DFT results

## BaMnF4 [Cmc21]
r2SCAN meta-GGA results
cell volume per atom: 15.8 Å3/atom
measured: volume 15.93 Å³/atom (245 K, diffraction)